BEEF-vdW gives Mn2Mo2Cr3Ru in Pmmm (under an applied pressure of 3 GPa) (remark: doubtful) an average DOS within approximately ±0.2 eV of the Fermi level of 0.998 states/eV per atom, a near-E_F spin polarization of 51.57 % and a maximum site-projected spin moment of 2.866 μB.

DFT-PBEsol predicts that PtTe in P6_3/mmc has an average DOS within approximately ±0.2 eV of the Fermi level of 0.537 states/eV per atom and a mean Fermi velocity ⟨v_F⟩ of 6.741 10⁵ m/s.

DFT (r2SCAN) gives CrAl4 in I4/m (remark: doubtful: it relaxed to a cell whose proportions differ from the given one's by over 8%) a net spin moment of 0.51 μB per atom.

When YTaO4 (C2/c) at ambient pressure is measured, the band gap is 5.0 eV (transmittance). DFT (r2SCAN) gives yttrium orthotantalate in P-4m2 (under an applied pressure of 7.5 GPa) a computed minimum direct band gap of 3.325 eV.